First-principles data

formula  space group  theory  computed Eg [eV]  observed
As2MnO4  No. 14  r²SCAN+U+rVV10  3.7  -
Li2CdSnS4  C2221  hybrid DFT (HSE06)  3.2  Li2CdSnS4 (orthorhombic, Pmn21): band gap = 3.26 eV
CO32Sc7V7Zr  No. 8  hybrid DFT (HSE06)  4.1  -
O64Sn7TeZr24  No. 215  hybrid DFT (HSE06)  3.8  -
AuGaO2  R-3m  HSE06+D3  1.1  -
AgRbS3U  No. 63  hybrid DFT (HSE06)  2.2  -
GaGe3LiP4  No. 11  hybrid DFT (HSE06)  0.3  -
HfNBr (hafnium nitride bromide)  No. 59  DFT (r2SCAN)  2.5  -
GeHgLi2O4  No. 31  DD-RSH-CAM with spin-orbit coupling  4.2  -
FeK4S8Sb3  No. 2  hybrid DFT (HSE06)  2.1  -
AgAlCuGaS4  No. 82  hybrid DFT (HSE06)  2.7  -
CuO3Ta  No. 167  hybrid DFT (HSE06)  2.2  band gap = 2.23 eV (powder, diffuse reflectance)
Ba2Se4Zr  No. 138  hybrid DFT (HSE06)  1.2  -
YScCu5Be2Al3  C2  DFT (r2SCAN)  0.0  -
Be4Hf10HgSi8Ta2Te4  No. 65  r²SCAN+rVV10  0.0  -
HfTaSiBO8  I-4m2  DFT (r2SCAN)  3.8  -
LaAcN2  Pc  r²SCAN+rVV10  0.7  -
Zn2P2Se6 (zinc phosphorus triselenide)  No. 12  hybrid DFT (HSE06)  2.1  -
AgSbSe2  Pnma  hybrid DFT (HSE06)  1.5  AgSbSe2 (Fm-3m): band gap = 0.58 eV (298 K)
In2RbTe4  No. 12  hybrid DFT (HSE06)  1.5  -
ZnSnF6  R-3  DD-r²SCANH with spin-orbit coupling  9.9  -
Be13C5N2  No. 5  GW (G0W0 from r²SCAN)  2.7  -
Ba6F34Mg11  No. 2  hybrid DFT (HSE06)  9.0  -
KTiW3Si8N16  P-6m2  r²SCAN+rVV10  0.0  -